PbFeF6 in R-3, constrained to the FeSnF6 lattice; r²SCAN (remark: without LO-TO splitting); highest-frequency Γ mode without LO–TO splitting: 468 cm^-1
Ti2WNi in Fm-3m; LDA (remark: without LO-TO splitting); highest-frequency Γ mode without LO–TO splitting: 285 cm^-1
Nb2W2CN3 in Pm; GGA-PBEsol (remark: without LO-TO splitting); highest-frequency Γ mode without LO–TO splitting: 697 cm^-1
AgPt in P-6m2; PET-OMAD-S (machine-learned potential) (remark: without LO-TO splitting); highest-frequency Γ mode without LO–TO splitting: 180 cm^-1
Fe3Sr2O5 in Cmmm, constrained to the Sr2Cu3O5 lattice; GGA-PBEsol (remark: without LO-TO splitting); highest-frequency Γ mode without LO–TO splitting: 536 cm^-1
A15 V3Au in Pm-3n; GGA-PBEsol (remark: without LO-TO splitting); highest-frequency Γ mode without LO–TO splitting: 238 cm^-1
InAl2NAs2 in Imm2; r²SCAN (remark: without LO-TO splitting); highest-frequency Γ mode without LO–TO splitting: 721 cm^-1
ZrSn2S3Se3 in P3m1, -0.5% biaxial strain in the (0001) plane; PET-OMat-S+D3(BJ) (machine-learned potential) (remark: without LO-TO splitting); highest-frequency Γ mode without LO–TO splitting: 327 cm^-1
CO in P213; vdW-DF-C09 (remark: without LO-TO splitting); highest-frequency Γ mode without LO–TO splitting: 2064 cm^-1; vs expt.: highest zone-centre phonon = 2139 cm⁻¹ (Raman scattering)
BiSc2Se in R-3m; HSE06 (remark: without LO-TO splitting); highest-frequency Γ mode without LO–TO splitting: 229 cm^-1
AgKO2 in C2/c, (001) biaxial strain, ε = +1%; r2SCAN+D4 (remark: without LO-TO splitting); highest-frequency Γ mode without LO–TO splitting: 598 cm^-1
ZnCd3Te4 in Pmm2; r²SCAN (remark: without LO-TO splitting); highest-frequency Γ mode without LO–TO splitting: 169 cm^-1